At the r2SCAN+rVV10 level, orthorhombic YF3 (Pnma) shows a calculated direct gap Eg^dir of 8.72 eV. At the r2SCANh level, cubic perovskite cesium calcium chloride (based on the r²SCAN-rVV10 crystal structure) shows a calculated direct gap Eg^dir of 7.17 eV. At the G₀W₀@r2SCAN level, Ba2InSbSe5 (Cmc21) (on the r2SCAN+rVV10 structure) shows a calculated direct gap Eg^dir of 2.28 eV. At the G₀W₀@r2SCAN level, Hg3Tl2Te4 (C2/c) (based on the r²SCAN-rVV10 crystal structure) shows a calculated direct gap Eg^dir of 1.46 eV. Experimentally, Hg3Tl2Te4 (C2/c) has an optical gap of 0.9 eV (at an unstated temperature). At the G₀W₀@PBE level, palladium(II) selenide (PdSe) (P42/mbc) (at the r2SCAN geometry) shows a calculated direct gap Eg^dir of 0.66 eV. According to r2SCANh, europium oxysulfate (Eu2O2(SO4)) (C2/c) has a calculated direct gap Eg^dir of 1.73 eV. At the r2SCANh level, cadmium antimonide (CdSb) (Pbca) shows a calculated direct gap Eg^dir of 0.95 eV. At the DFT (r2SCAN) level, InCdCsTe3 (C2/c) shows a calculated direct gap Eg^dir of 1.67 eV. Experiment gives it a band gap of 1.78 eV (direct). At the LC-ωPBE level, wurtzite-stannite copper zinc silicon sulfide (at the r2SCAN geometry) shows a calculated direct gap Eg^dir of 7.62 eV. Experimentally, it has a smallest direct gap of 3.39 eV (wurtz-stannite, single crystal, E perpendicular to c, extrapolated to 0 K, piezoreflectance). At the B3LYP level, HgTlCl3 (Pnma) (remark: it relaxed far from the starting structure) shows a calculated direct gap Eg^dir of 4.33 eV. In the lab, it shows a band gap of 2.74 eV (single crystal, 292 K, optical absorption edge). According to PBE+D3, Mg10Si3O18H4 (Pnn2) has a calculated direct gap Eg^dir of 5.20 eV. At the DD-r2SCANH with spin-orbit coupling level, CaZnOS (P63mc) (on the r2SCAN structure) shows a calculated direct gap Eg^dir of 4.90 eV. Measurements on it find a band gap of 4.27 eV (powder, diffuse reflectance). At the PBE0 level, SnGa2GeS6 (Fdd2) shows a calculated direct gap Eg^dir of 2.80 eV. At the G₀W₀@r2SCAN, plus r2SCAN's shift by spin-orbit coupling level, orthorhombic lead(II) bromide (based on the r²SCAN-rVV10 crystal structure) shows a calculated direct gap Eg^dir of 4.13 eV. Experimentally, it has a band gap of 4.1 eV (8 K, two-photon excitation spectroscopy). At the r2SCANh level, RbH3Se2O6 (P212121) shows a calculated direct gap Eg^dir of 5.56 eV. When it is measured, the optical gap is 4.84 eV (single crystal, 293 K, optical absorption edge). At the HSEsol level, Y211 (BaY2CuO5) (Pnma) shows a calculated direct gap Eg^dir of 3.71 eV. According to CAM-B3LYP, delta-CsPbI3 (Pnma) (on the r2SCAN+rVV10 structure) has a calculated direct gap Eg^dir of 5.78 eV. At the MS2 level, sulvanite VCu3S4 shows a calculated direct gap Eg^dir of 1.60 eV. According to CAM-B3LYP, cubic barium tin oxide (Pm-3m) (at the r2SCAN geometry) has a calculated direct gap Eg^dir of 5.95 eV. When it is measured, the smallest direct gap is 3.57 eV (cubic perovskite, single crystal, 300 K, STEM-EELS). At the LAK level, perovskite calcium tin oxide shows a calculated direct gap Eg^dir of 3.35 eV. At the DFT (r2SCAN) level, kesterite CZGSe shows a calculated direct gap Eg^dir of 0.28 eV. Experiment gives Cu2ZnGeSe4 (I-4) a band gap of 1.38 eV (powder, diffuse reflectance). According to PBE0, tetragonal ADA (ADA) has a calculated direct gap Eg^dir of 7.19 eV. According to r2SCAN+rVV10, corrected for spin-orbit coupling, V2Ba2Te2O11 (P21/m) has a calculated direct gap Eg^dir of 3.52 eV. At the hybrid DFT (HSE06) level, cubic boron arsenide (F-43m) shows a calculated direct gap Eg^dir of 4.12 eV. Experimentally, BAs (F-43m) has a smallest direct gap of 4.12 eV (zinc blende, 300 K, spectroscopic ellipsometry). At the r2SCAN0 level, TeI4 (I41/amd) shows a calculated direct gap Eg^dir of 3.35 eV. At the r2SCAN0 level, gadolinia (Gd2O3) (Ia-3) shows a calculated direct gap Eg^dir of 6.21 eV. Experimentally, Gd2O3 (C2/m) has an optical gap of 5.1 eV (roughly, at an unstated temperature, by electron energy-loss spectroscopy, on a thinned polycrystal). According to rVV10, CaZn2N2 (P-3m1) has a calculated direct gap Eg^dir of 0.55 eV. In the lab, CaZn2N2 (P-3m1) shows a band gap of 1.92 eV (trigonal, isostructural to CaMg2N2, ceramic, 300 K, photoluminescence). According to hybrid DFT (HSE06), SmNaP2S6 (P21/c) (at the r2SCAN geometry) (remark: 4f levels left out) has a calculated direct gap Eg^dir of 3.88 eV. According to PBE0, trirutile zinc tantalate has a calculated direct gap Eg^dir of 5.28 eV. Measurements on ZnTa2O6 (Pbcn) find a band gap of 4.36 eV. At the B3LYP level, potassium lead chloride (KPb2Cl5) (P21/c) (based on the r²SCAN-rVV10 crystal structure) shows a calculated direct gap Eg^dir of 5.14 eV. As measured, it has a band gap of 4.79 eV (monoclinic). According to r2SCANh, SnGaKSe4 (I222) (based on the r²SCAN-rVV10 crystal structure) has a calculated direct gap Eg^dir of 2.61 eV. In the lab, SnGaKSe4 (γ, cubic, Pa-3) shows a band gap of 2.1 eV. According to hybrid DFT (HSE06), InGdBa2Te5 (Cmc21) (based on the r²SCAN-rVV10 crystal structure) has a calculated direct gap Eg^dir of 1.39 eV.